At the MACE-MPA-0 (machine-learned potential) level, TaO (tantalum monoxide) (I-4m2, no. 119) shows an average volume per atom of 12.8 Å^3/atom. Experiment gives TaO (Fm-3m) a volume of 10.50 Å³/atom (diffraction). At the DFT-PBEsol level, the Co-Au-Sn compound Co₂AuSn₄ (R-3m, no. 166) (pressure: 10 GPa) shows an average volume per atom of 17.7 Å^3/atom. At the DFT-r2SCAN level, BaPdAgBiSb (Pma2, no. 28) (pressure: 4.5 GPa) shows an average volume per atom of 25.2 Å^3/atom. According to SevenNet-0 (machine-learned potential), LiFeBr₂I₂ (C2, no. 5) (-0.75% (001) biaxial strain) has an average volume per atom of 37.0 Å^3/atom. According to DFT-PBEsol, the lead titanium tin oxide Pb₃Ti₂SnO₉ (Cm, no. 8) (ε_[001] = -4.5%, uniaxial) has an average volume per atom of 12.6 Å^3/atom. According to rev-vdW-DF2, AsCl₃ (arsenous chloride) (R-3, no. 148) (pressure: 2 GPa) has an average volume per atom of 24.4 Å^3/atom. At the DFT-PBEsol level, CsSnI₂Br (Pmmm, no. 47) (starting symmetry: Pmmm) shows an average volume per atom of 42.1 Å^3/atom. According to DFT-PBEsol, RbAmO2F2 (R-3m) (+2.25% biaxial strain in the (11-20) plane) has an average volume per atom of 17.5 Å^3/atom. At the DFT-PBEsol level, the zinc zirconium nitride ZnZrN₂ (I4₁/amd, no. 141) shows an average volume per atom of 11.4 Å^3/atom. At the DFT-PBEsol level, the cadmium titanium oxide Cd₆TiO₈ (Fm-3m, no. 225) (pressure: 6 GPa) shows an average volume per atom of 12.9 Å^3/atom. According to SevenNet-l3i5+D3(BJ) (machine-learned potential), Mg₅B₃O₉F (Cm, no. 8) has an average volume per atom of 9.8 Å^3/atom. According to DFT-r2SCAN, Cd3Pb4S3Se4 (R3m) has an average volume per atom of 25.3 Å^3/atom. At the DFT-r2SCAN level, Sr₂Si₃O₈ (C2/m, no. 12) shows an average volume per atom of 11.3 Å^3/atom. According to DFT (LDA), ZrSiC2 (P63mc) has an average volume per atom of 12.8 Å^3/atom. According to r2SCAN+rVV10, the Ir-Ag-Cu-Al compound IrAg₂Cu₂Al₅ (Cm, no. 8) has an average volume per atom of 15.3 Å^3/atom. According to DFT-PBEsol, the vanadium tungsten silicide V₂WSi₆ (C222, no. 21) has an average volume per atom of 12.8 Å^3/atom. At the DFT-r2SCAN level, Sr₂AsCl (R-3m, no. 166) shows an average volume per atom of 31.3 Å^3/atom. At the PET-OMAD-S (machine-learned potential) level, the Cr-Fe-Al-Ga compound Cr₄Fe₂AlGa (Pmmn, no. 59) (-1% (010) biaxial strain) shows an average volume per atom of 11.1 Å^3/atom. According to DFT-r2SCAN, the cesium thallium aluminum chloride Cs₂TlAlCl₆ (Fm-3m, no. 225) (-0.75% (111) biaxial strain) has an average volume per atom of 30.9 Å^3/atom. At the DFT-r2SCAN level, the niobium tantalum germanide NbTaGe (I4/mmm, no. 139) shows an average volume per atom of 17.3 Å^3/atom. According to PET-OMAD-S (machine-learned potential), ZnS (zinc(II) sulfide) (P6₃mc, no. 186) (ε_[11-20] = -1.2%, uniaxial) has an average volume per atom of 19.1 Å^3/atom. Experimentally, unstrained ZnS (8-layer polytype, P63mc) has a volume of 19.71 Å³/atom (diffraction). At the PET-MAD-S 1.6 (machine-learned potential) level, Ta₄AuC₂P (P-6m2, no. 187) shows an average volume per atom of 14.1 Å^3/atom. At the DFT-r2SCAN level, the Y-Ir-Pd compound Y₂IrPd₃ (R-3m, no. 166) shows an average volume per atom of 18.4 Å^3/atom. According to SevenNet-l3i5+D3(BJ) (machine-learned potential), C10H4F2O2Se (Pnma) has an average volume per atom of 11.3 Å^3/atom. At the DFT-HSE06 level, CsCrP₂S₇ (C2, no. 5) shows an average volume per atom of 27.0 Å^3/atom. As measured, it has a volume of 24.93 Å³/atom (290 K, diffraction). According to PET-OMat-S (machine-learned potential), the Cu-Nb compound CuNb (Pm-3m, no. 221) has an average volume per atom of 15.3 Å^3/atom. According to DFT (LDA), the barium nickel chloride BaNiCl₆ (R-3m, no. 166) has an average volume per atom of 21.8 Å^3/atom. According to SevenNet-0 (machine-learned potential), the U-Ir-Ga compound UIrGa₅ (P4/mmm, no. 123) has an average volume per atom of 18.3 Å^3/atom. Experimentally, it has a volume of 17.96 Å³/atom (diffraction). At the DFT-r2SCAN level, Cr2AlN (P63/mmc) shows an average volume per atom of 11.6 Å^3/atom. According to DFT-PBEsol, the Y-Ru compound YRu (R-3m, no. 166) has an average volume per atom of 19.6 Å^3/atom. According to DFT-PBEsol, FeCoPd4Ni5 (Cm) (+1.5% biaxial strain in the (001) plane) has an average volume per atom of 12.3 Å^3/atom. According to rev-vdW-DF2, Kr (krypton) (R-3m, no. 166) (pressure: 8 GPa) has an average volume per atom of 28.4 Å^3/atom.